At the DFT-r2SCAN level, Fe (iron) (Fm-3m, cubic) (remark: doubtful) shows a total magnetic moment per atom of 2.6 Bohr magnetons per atom. In the lab, Fe (Im-3m) shows a saturation moment per atom of 2.22 μB (magnetization). According to DFT-PBEsol, substitutional calcium on the magnesium site (site 2 of 2) in Mg3Sc9O2 (P-3m1, trigonal) (1-in-6 replacement) has a substitution energy of 1.7 eV. According to r2SCAN+rVV10, HfNbSn(001) surface (I4/mmm, tetragonal) (7.6 Å thick) has a N(E) within ~0.2 eV of EF of 0.573 states/eV per atom. At the DFT-r2SCAN level, substitutional lanthanum on the vanadium site in rutile vanadium dioxide (1-in-8 replacement) shows a N(E) within ~0.4 eV of EF of 0.169 states/eV per atom, a degree of spin polarisation around EF of 94.98 %, a net spin magnetisation per cell of 6 μB and a largest local magnetic moment (spin contribution) of 1.546 μB.